Calculated properties

According to r2SCAN+rVV10, Na2SiTe4 (#2) has a volume of 34.3 Å³/atom. According to r2SCAN+rVV10, wurtzite cadmium(II) selenide has a volume of 28.4 Å³/atom. Experimentally, it has a volume of 28.05 Å³/atom (diffraction). At the r2SCAN+rVV10 level, KCdSn (#194) shows a volume of 33.5 Å³/atom. At the DFT-r2SCAN level, ScCdAsSe (#156) shows a volume of 24.3 Å³/atom. According to r2SCAN+rVV10, PdSiSe (#198) has a volume of 17.6 Å³/atom. According to r2SCAN+rVV10, Zr(SCN)2S (P-1) has a volume of 21.1 Å³/atom. According to DFT-r2SCAN, IrPtSnSb (P3m1) has a volume of 20.0 Å³/atom. According to r2SCAN+rVV10, CaAl2TaN4 (#164) has a volume of 11.4 Å³/atom. At the DFT-r2SCAN level, NaZn2ScS4 (#164) shows a volume of 20.0 Å³/atom. According to DFT-r2SCAN, TcIr3PtBe3 (#139) has a volume of 11.7 Å³/atom. According to r2SCAN+rVV10, cesium thioantimonate(V) (#160) has a volume of 34.6 Å³/atom. When Cs3SbS4 (Pnma) is measured, the volume is 36.21 Å³/atom (298 K, diffraction). According to r2SCAN+rVV10, SrPtSb (I41md) has a volume of 26.4 Å³/atom.